Simulation summary

Q: What does r²SCAN give for H substituting for O in IrO2 [Pa-3] (1 in 16)?
A: The mean density of states in a window of roughly ±0.4 eV centred on EF is 0.561 states/eV per atom.

Task: estimate the optPBE-vdW result for P replacing C in Sc2C [No. 164] (1/9 substitution).
Answer: mean density of states in a window of roughly ±0.4 eV centred on EF 0.871 states/eV per atom

Q: What does r²SCAN give for a neutral C vacancy (next to 6 Nb) in HfNbInC [P-3m1] (32-atom cell)?
A: The mean density of states in a window of roughly ±0.4 eV centred on EF is 0.466 states/eV per atom.

Q: What does HSE give for Pt replacing Ni in C15 Ni2Ce (1/16 substitution)?
A: The mean density of states in a window of roughly ±0.4 eV centred on EF is 0.956 states/eV per atom.

Q: What does r²SCAN give for In4AgCuAu [No. 1]?
A: The mean density of states in a window of roughly ±0.4 eV centred on EF is 0.360 states/eV per atom and the alloy formation enthalpy from the C2/m parent compounds AuAg2In4 and AuCu2In4 is 15.66 meV per atom.

Task: estimate the AM05 result for BaO2F [No. 160].
Answer: mean density of states in a window of roughly ±0.4 eV centred on EF 0.830 states/eV per atom

Q: What does HISS give for a neutral Al-on-Mg antisite in MgPtAl5 [P4/mmm] (28-atom cell)?
A: The mean density of states in a window of roughly ±0.4 eV centred on EF is 0.275 states/eV per atom.

Q: What does GGA-PBEsol give for S replacing B (9-fold site) in Fe3B4 [No. 71] (1/20 substitution)?
A: The mean density of states in a window of roughly ±0.4 eV centred on EF is 0.670 states/eV per atom, the spin polarization ratio near the Fermi energy is -33.85 %, the total spin moment ms of the cell is 15.09 Bohr magnetons and the max. atomic spin moment ms is 1.344 Bohr magnetons.

Q: What does MS-B86bl give for Ta4MoWCo10 [Fmmm]?
A: The mean density of states in a window of roughly ±0.4 eV centred on EF is 0.879 states/eV per atom and the alloy formation enthalpy from the Pmmm parent compounds Ta2WCo5 and Ta2MoCo5 is -0.389 meV per atom.

Task: estimate the HSE result for NiCu3Pd4Mn [No. 42].
Answer: mean density of states in a window of roughly ±0.4 eV centred on EF 0.247 states/eV per atom, spin polarization ratio near the Fermi energy -11.55 % and max. atomic spin moment ms 4.227 Bohr magnetons

Task: estimate the r²SCAN+D3(BJ) result for SnZnRhRu [No. 216].
Answer: mean density of states in a window of roughly ±0.4 eV centred on EF 0.321 states/eV per atom

Q: What does r²SCAN give for a neutral Pd vacancy (next to 2 Ag and 6 Sn) in Sn4AgAuPd2 [No. 10] (32-site supercell)?
A: The mean density of states in a window of roughly ±0.4 eV centred on EF is 0.372 states/eV per atom.

Task: estimate the r²SCAN result for a neutral Nb vacancy (site 1 of 2) in TiNb2Ta4C7 [No. 8] (42-site supercell).
Answer: mean density of states in a window of roughly ±0.4 eV centred on EF 0.273 states/eV per atom

Q: What does SOGGA give for Ta4GaGeC2 [Amm2]?
A: The mean density of states in a window of roughly ±0.4 eV centred on EF is 0.385 states/eV per atom.

Q: What does r²SCAN give for SnMn3 [No. 194]?
A: The mean density of states in a window of roughly ±0.4 eV centred on EF is 0.949 states/eV per atom, the spin polarization ratio near the Fermi energy is -14.39 % and the max. atomic spin moment ms is 2.787 Bohr magnetons.
As measured, it has an ordered moment of 3 μB (for Mn, by neutron diffraction).

Q: What does GGA-PBEsol give for Ga9Ag2Mg3 [No. 12]?
A: The mean density of states in a window of roughly ±0.4 eV centred on EF is 0.292 states/eV per atom.